With PET-OMat-S (machine-learned potential), we obtain for GaPt$_{2}$Sc [P6$_{3}$/mmc] (remark: without LO-TO splitting) a highest phonon wavenumber at q = 0 (without LO–TO splitting) of 211 cm-1.
With rVV10, we obtain for PtSn$_{2}$SSe$_{5}$ [P3m1] (at a pressure of 4 GPa) (remark: without LO-TO splitting) a highest phonon wavenumber at q = 0 (without LO–TO splitting) of 286 cm-1.
With PBEsol, we obtain for GaZnNiRu [F$\bar{4}$3m] (remark: without LO-TO splitting) a highest phonon wavenumber at q = 0 (without LO–TO splitting) of 239 cm-1.
With PET-OMat-S (machine-learned potential), we obtain for BiCa$_{2}$Br [R$\bar{3}$m] (uniaxially strained by +1% along [0001]) (remark: without LO-TO splitting) a highest phonon wavenumber at q = 0 (without LO–TO splitting) of 192 cm-1.
Calculations on PbCd$_{2}$S$_{2}$Se [P1] with PBEsol (remark: without LO-TO splitting) yield a highest phonon wavenumber at q = 0 (without LO–TO splitting) of 257 cm-1.
Calculations on InScN$_{2}$ [R$\bar{3}$m] with PBEsol (remark: without LO-TO splitting) yield a highest phonon wavenumber at q = 0 (without LO–TO splitting) of 610 cm-1.
With r²SCAN, we obtain for MgSiO$_{3}$ [R32] (remark: without LO-TO splitting) a highest phonon wavenumber at q = 0 (without LO–TO splitting) of 842 cm-1. As measured, MgSiO3 (R-3) has a highest zone-centre phonon of 802 cm⁻¹ (powder, 293 K, Raman spectroscopy).
Calculations on CdAg$_{2}$Se$_{4}$ [I4$_{1}$/a] with PBEsol (remark: without LO-TO splitting) yield a highest phonon wavenumber at q = 0 (without LO–TO splitting) of 243 cm-1.